Simulation summary

Formula; Symmetry; Case; Method; Remark; Magnetic moment [μB/atom]; experiment
Co₅Si; Amm2; -; N12; -; 0.95; -
CaFeO2; P4/mmm; -; GGA-PBEsol; -; 0.70; -
WFe₂Ni; P4/mmm; -; AM05; -; 0.45; -
LaTi2InC; P4/mmm; on the lattice of LaTi2AlC; SCAN+rVV10; -; 0.27; -
AgCr₂BiBr₈; I422; -; GGA-PBEsol; not the ground state; 0.67; -
FeNiPt8; P2/m; -; GGA-PBEsol; -; 0.52; -
Na₃MnH₆; R3̄; -1.2% biaxial strain in the (11-20) plane; PBEsol+SOC; -; 0.20; -
Lu₂FeZnO₆; R3̄; -; PBEsol+SOC; -; 0.20; -
CuNiO2; C2/m; +0.5% biaxial strain in the (001) plane; HSE06 hybrid DFT; doubtful; 0.25; -
Ba₂SrRe₂O₈; R3̄m; -; optB88-vdW; not the ground state; 0.31; -
AlB2-type CrB2; P6/mmm; +0.75% biaxial strain in the (11-20) plane; r2SCAN meta-GGA; -; 0.68; -
cubic perovskite SrFeO3; Pm-3m; +3% biaxial strain in the (110) plane; HSE06 hybrid DFT; -; 0.80; unstrained SrFeO3 (Pm-3m): saturation moment per atom = 0.7 μB (in a saturating field, 4 K, pulsed-field magnetization along [111])
Ta₂IrCo₃; R3̄m; -; r2SCAN+rVV10; -; 0.77; -
VMnSe2; P-4m2; -; rVV10+SOC; -; 0.00; -
Ni2CuZn; C2/m; -; AM05; -; 0.00; -
Ag₂RhCu; P4mm; -; HSE06 hybrid DFT; -; 0.22; -
B2 CoFe; Pm-3m; -2.4% biaxial strain in the (110) plane; r2SCAN+rVV10; -; 2.38; unstrained CoFe (Pm-3m): saturation moment per atom = 2.4 μB (nearly complete atomic order)
CoRuPd₂Si₂; P4̄m2; -; AM05; -; 0.27; -
RuNiGe; P4/nmm; -; r2SCAN+rVV10; -; 0.55; -
MnFe₂Ni; P4/mmm; at 2.5 GPa; HSE06 hybrid DFT; -; 2.70; -
Tl₂MnSnSe₄; I4̄2m; on the lattice of Tl2MnSnTe4; CAM-B3LYP; -; 0.00; -
1T-MnSe₂; -; +2.25% biaxial strain in the (0001) plane, other dimensions held; rVV10; -; 1.00; MnSe2 (P-3m1): saturation moment per atom = 1.3 μB (monolayer, film, approximate, MBE-grown on GaSe-seeded GaAs)
CoAg₅; P4/mmm; -; r2SCAN meta-GGA; -; 0.33; -
Ti₃AlCo₄; Im3̄m; -; r2SCAN+SOC; -; 0.37; -
Ba₂IrPtO₆; Fm3̄m; -; GGA-PBEsol; not the ground state; 0.25; -
AgCuAsO₄; I4̄; +4.5% shear strain between [100] and [001]; GGA-PBEsol; -; 0.13; -
VSnS₂Se₂; P3̄m1; +2% biaxial strain in the (0001) plane; HSE06+D3(BJ); -; 0.17; -
CoO; Cmc2₁; -; AM05; -; 0.00; -
MgLaMn2Al; F222; -; r2SCAN meta-GGA; doubtful: it relaxed to a cell whose proportions differ from the given one's by over 8%; 1.42; -
CoMoN₂; P6₃mc; -; PBEsol+SOC; -; 0.21; -
Pt₈NiPd; P4/m; -; rev-vdW-DF2; -; 0.15; -
MnFeCoSn; Pmmm; on the lattice of MnCoRuSn; WC; -; 1.29; unstrained MnFeCoSn (alloy, F-43m): saturation moment per atom = 1.01 μB (SQUID magnetometry)